Calculated properties

GW (G0W0 from PBE) predicts that Al₂PAs in R3m (+2% biaxial (0001) strain at constant perpendicular cell length) has a theoretical band gap Eg of 2.1 eV.
GGA-PBE predicts that a free-standing 2D crystal of Sn₂S₃Se has a theoretical band gap Eg of 1.2 eV.
GGA-PBE predicts that Rh₂Cu₃Al₃ in P-6m2 has a theoretical band gap Eg of 0.0 eV.
HSE gives LiO (dilithium peroxide) in P4₂/mmc a theoretical band gap Eg of 0.0 eV. In the lab, LiO (P63/mmc) shows an optical gap of 3.0 eV (powder, 295 K, UV/Vis diffuse reflectance).
GW (G0W0 from PBE) predicts that GaAl₂As₃ in I-4m2 (biaxially strained by -2% in the (001) plane) has a theoretical band gap Eg of 1.9 eV.
GW (G0W0 from LDA) predicts that BiTeCl in P63mc (+2% biaxial strain in the (0001) plane) has a theoretical band gap Eg of 1.5 eV. Experiment gives unstrained BiTeCl (polar hexagonal layered, P63mc) a band gap of 0.7 eV (optical spectroscopy).
optB88-vdW predicts that NaLi₃Ta₂Nb₂O₁₂ in Cm (biaxially strained by +3% in the (001) plane) has a theoretical band gap Eg of 3.6 eV.
PBE0@PBE predicts that zinc-blende aluminium arsenide in F-43m (-4.5% biaxial (001) strain at constant perpendicular cell length) has a theoretical band gap Eg of 2.5 eV. As measured, unstrained AlAs (F-43m) has a band gap of 2.16 eV (approximate).
mBJ predicts that HfZrO₄ (hafnium zirconate) in P-4m2 (biaxially strained by +2.4% in the (001) plane) has a theoretical band gap Eg of 5.0 eV.
HSE06@PBE predicts that Ba2BiTaO6 in R-3 has a theoretical band gap Eg of 3.8 eV. Measurements on Ba2BiTaO6 (R-3) find a band gap of 3.2 eV (film, 40 nm, optical absorption).
PBEsol0 predicts that AuLiTe₄ in P2/c (lattice parameters set to AuAgTe₄ values) has a theoretical band gap Eg of 1.3 eV.
PBE0 gives RbIF₂ in R-3m a theoretical band gap Eg of 4.7 eV.
GW (G0W0 from PBEsol) gives layered LiCoO2 in R-3m (+1.5% uniaxial strain along [0001]) a theoretical band gap Eg of 1.8 eV.
GGA-PBE gives beta-germanium(II) telluride a theoretical band gap Eg of 0.3 eV. As measured, GeTe (distorted rock salt, R3m) has a band gap of 0.6 eV.
GGA-PBEsol gives CuAu-I ordered InGaAs2 in P-4m2 (-1.5% biaxial strain in the (001) plane) a theoretical band gap Eg of 0.0 eV. Measurements on Ga0.5In0.5As (alloy) find a band gap of 0.8 eV (polycrystal, 100 K, direct, n = 5e16 to 2.5e18 cm-3, photoconductivity).
BLYP gives alpha-Si3N4 in P31c a theoretical band gap Eg of 4.9 eV. In the lab, it shows an optical gap of 5.6 eV (powder, diffuse reflectance edge).
GGA-PBEsol predicts that TlAsS₂ in R-3m (remark: doubtful: the gap is so narrow that the bands may be crossed or inverted) has a theoretical band gap Eg of 0.0 eV. Experiment gives TlAsS2 (lorandite, P21/c) a band gap of 2.25 eV (single crystal, polarized optical spectroscopy).
HSE06@PBE predicts that Al2SeS in P3m1 has a theoretical band gap Eg of 2.0 eV.
HSE06@PBE gives HfZrSiGeO₈ in I-4m2 a theoretical band gap Eg of 6.6 eV.
GGA-PBEsol gives a free-standing 2D crystal of ZnTeMoO₆ (lattice parameters set to CdTeMoO₆ values) a theoretical band gap Eg of 3.1 eV.
PBE0@PBE predicts that SnHfO₃ in R-3 (-4.5% biaxial (0001) strain at constant perpendicular cell length) has a theoretical band gap Eg of 3.0 eV.
HSEsol predicts that BaCaTi2O6 in Pmm2 has a theoretical band gap Eg of 3.5 eV.
GGA-PBE predicts that Ru₂PtNi in P4/mmm (uniaxial ε_[100] = +2.4%, ε⊥ = 0) has a theoretical band gap Eg of 0.0 eV.
GGA-PBEsol gives SrCaTa2O6 in Amm2 a theoretical band gap Eg of 0.0 eV.